| Crystal | Space group | Case | Functional | Remark | Result | experimental value |
|---|---|---|---|---|---|---|
| tetragonal Mg3PdCo8 | P-4m2 | - | SevenNet-l3i5 (machine-learned potential) | - | lowest zone-centre optic mode frequency (negative when imaginary) 87.96 cm⁻¹ | - |
| cubic RbI | Fm-3m | using the RbBr cell parameters | revPBE | - | computed band-gap energy 4.3 eV | unstrained RbI (rocksalt, Fm-3m): band gap 6.1 eV |
| hexagonal Ta4Al3C6 | P63/mmc | - | GGA-PBEsol | - | volume 11 A^3/atom | - |
| monoclinic NbVGa6 | C2/m | - | LDA | - | a 9.269 Å; b-axis lattice constant 3.699 Å; lattice parameter c 7.396 Å; mass density 8.032 g/cm3; mean distance to the closest neighbouring atom 2.598 Å; conventional unit cell angle β 113.5 ° | - |
| monoclinic PdSeS | P21/c | +0.5% strain applied along the [001] axis | r2SCAN+rVV10 | - | lowest zone-centre optic mode frequency (negative when imaginary) 24.19 cm⁻¹ | - |
| Nb7Cu6 | R-3m | - | SevenNet-0 (machine-learned potential) | - | volume 15 A^3/atom | - |
| β-LiPb | Pm-3m | -1.2% strain applied along the [110] axis | revPBE | - | electronic DOS in a window of about ±0.2 eV centered on the Fermi energy 0.367 states/eV per atom; mean carrier speed at the Fermi energy 13.10 10⁵ m/s; strain energy -0.134 meV atom⁻¹; uniaxial stress (tension positive) -0.327 GPa | - |
| GeSiO4 | P21212 | - | PBEsol+D3 | - | directional harmonic mean hole mass ⟨1/mh*⟩⁻¹ 0.983 m₀ | - |
| rhombohedral ordered Mg0.2Zn0.8S0.6Se0.4 | R3m | (0001)-plane biaxial strain: -0.8% | GGA-PBEsol | - | ε⊥ (normal to the (0001) plane) 0.540 % | - |
| orthorhombic ZnGeN2 | - | (001)-plane biaxial strain: +3% | MACE-MPA-0 (machine-learned potential) | - | strain energy 24.00 meV atom⁻¹; mean in-plane stress (negative in compression) 10.14 GPa | - |
| CuAu-ordered GaAlAs2 | P-4m2 | -2% biaxial strain in the (001) plane | LDA | - | strain energy 6.913 meV atom⁻¹; mean in-plane stress (negative in compression) -2.543 GPa | - |
| W3ReSe8 | Pmm2 | - | rev-vdW-DF2 | - | volume 21 A^3/atom | - |
| tetragonal ordered Mg0.5Zn0.5O | P-4m2 | (100)-plane biaxial strain: +2.4% | HSE06@PBE | - | computed Eg^dir 3.367 eV | Mg0.5Zn0.5O (alloy, P63mc): band gap 4.5 eV (film) |
| trigonal YGa2N3 | P3m1 | - | r²SCAN | - | lowest zone-centre optic mode frequency (negative when imaginary) 64.95 cm⁻¹; orientationally averaged electronic relative permittivity εr,∞ 6.480; direction-averaged n(0) 2.546 | - |
| cubic CaMgGe | F-43m | - | vdW-DF-cx | - | volume 26 A^3/atom | - |
| monoclinic Ge3C | Cm | - | GGA-PBE | doubtful | Hill shear modulus 58.06 GPa; polycrystalline Young's modulus (Hill) 140.9 GPa; Poisson's ratio (Voigt–Reuss–Hill average) 0.213; polycrystalline longitudinal sound velocity 5.429 km s⁻¹; aggregate shear-wave velocity VS 3.277 km s⁻¹; Debye temperature (elastic) 414.2 K | - |